Computed values

Compound; Space group; Case; Theory; Remark; Result; measured
trigonal HfInNaF6; P312; -; r2SCAN; -; volume 18.1 Å³ per atom; -
orthorhombic MgSnHfN; Cmcm; -; PBEsol; -; density of states within about 0.2 eV of the Fermi level 0.362 states/eV per atom; -
tetragonal SmAsSe; P4/nmm; (001) in-plane biaxial strain of -3.6%; PBEsol; -; volume 21.6 Å³ per atom; -
tetragonal GaNi6Ti; P4/mmm; [100]–[001] shear strain: +1.8%; HSE12s; -; calculated band gap 0.00 eV; -
cubic GaMnPd2; Fm-3m; pressure: 5 GPa; PBEsol; -; "density of states within about 0.2 eV of the Fermi level 0.475 states/eV per atom; mean Fermi velocity 6.490 10⁵ m/s; spin polarisation near the Fermi level -20.64 %; largest spin moment on one atom 3.696 μB"; -
tetragonal FeLiP; P4/nmm; pressure: 1.5 GPa; PBEsol; -; volume 12.7 Å³ per atom; -
tetragonal MnCd3S3Se; P4/mmm; -; TM; "not the ground state; doubtful"; extinction coefficient at 589 nm 0.097; -
tetragonal SbGaO2Se; P4mm; +1.5% biaxial strain in (001), no Poisson relaxation; r2SCAN; -; "onset of strong absorption (10 per μm) 2.443 eV; reflectance at 589 nm 30.74 %; refractive index at 589 nm 3.476; extinction coefficient at 589 nm 0.199; refractive index at 193 nm 1.815; extinction coefficient at 193 nm 1.876"; -
tetragonal TaTi5Sb2; P-4m2; -; MS2; doubtful: it includes the strain energy of another functional's geometry; formation energy -0.39 eV per atom; -
rhombohedral ordered Ge0.8Sn0.2S0.2Te0.8; R-3m; -; r2SCAN; -; formation energy -0.05 eV per atom; -
PdCu2Al; P4/mmm; -; MACE-MPA-0 (machine-learned potential); -; lowest optical phonon at the zone centre (negative if imaginary) 122.1 cm⁻¹; -
monoclinic AlAu; P21/m; -; LDA; -; volume 16.6 Å³ per atom; -
orthorhombic AlLu3O6; Cmc21; (100) in-plane biaxial strain of +1.2%; PBEsol; doubtful; hole mass (harmonic mean over directions) 1.957 m_e; -
rhombohedral Ge7Si4C3; R3m; (0001) in-plane biaxial strain of +2.4%; v2-sregTM; -; density of states within about 0.4 eV of the Fermi level 0.075 states/eV per atom; -
orthorhombic Co2MgCa2; Immm; -; PBEsol; -; "longitudinal speed of sound in a polycrystal 4.792 km/s; transverse speed of sound in a polycrystal 2.444 km/s; elastic Debye temperature 301.0 K"; -
Lu6NiIn2; P-62m; -; PET-OMat-S (machine-learned potential); -; "shear modulus (Hill average) 26.91 GPa; Young's modulus (Hill average) 69.43 GPa; elastic constant C11 90.67 GPa; elastic constant C12 41.93 GPa; elastic constant C13 38.08 GPa; elastic constant C33 79.61 GPa"; -
orthorhombic Pd2As; Cmc21; (001) in-plane biaxial strain of -2.4%; r2SCAN; -; "density of states within about 0.4 eV of the Fermi level 0.358 states/eV per atom; energy relative to the unstrained cell 7.707 meV/atom; mean in-plane stress, positive in tension -3.148 GPa"; -
monoclinic Sn3Se5Te; Cm; -; rev-vdW-DF2; -; "density 6.133 g/cm³; mean distance to the nearest neighbour 2.799 Å; lattice constant a 12.10 Å; lattice constant b 3.933 Å; lattice constant c 10.54 Å; β of the conventional cell 108.4 °"; -
D024 Pd3Hf; P63/mmc; -; PBEsol; -; volume 15.5 Å³ per atom; volume = 15.57 Å³/atom (diffraction)
Co2Pt; C2/m; spins up-up-down-down; r2SCAN; -; "largest spin moment on one atom 1.977 μB; energy relative to the parallel start 286.5 meV per Co atom"; -
Rh2MnIn; P4/mmm; spins parallel; AM05; -; largest spin moment on one atom 3.506 μB; -
gamma′-Ni3Al; Pm-3m; -; r2SCAN; -; elastic Debye temperature 544.0 K; Debye temperature = 391 K (calorimetric, specific heat)
tetragonal RhTi2; I4/mmm; -3% [001] uniaxial strain; HSE06; -; volume 14.8 Å³ per atom; -
Cs2PdCdBr6; I4/mmm; -; r2SCAN; -; median energy of the optical transitions 3.663 eV; -